Simulation summary

rhombohedral CuSr2O2Br in R-3m
functional: DFT-LDA
cell volume per atom: 20.8 A^3/atom
experiment: volume 22.21 Å³/atom (diffraction)

Nb4V2CN5 in P3m1
functional: PET-OMAD-S (machine-learned potential)
K_0: 304 GPa